Simulation summary

GGA-PBEsol predicts that chalcopyrite copper aluminum telluride ((100)-plane biaxial strain: -3%) has a calculated E_g (direct) of 1.185 eV. In experiments on unstrained CuAlTe2 (I-42d), the band gap is 2.06 eV.
GGA-PBEsol predicts that Na2LiRhH6 [P-3m1] (-1.6% biaxial strain in the (0001) plane) (remark: without LO-TO splitting) has an ω_max(Γ) of 1896 1/cm.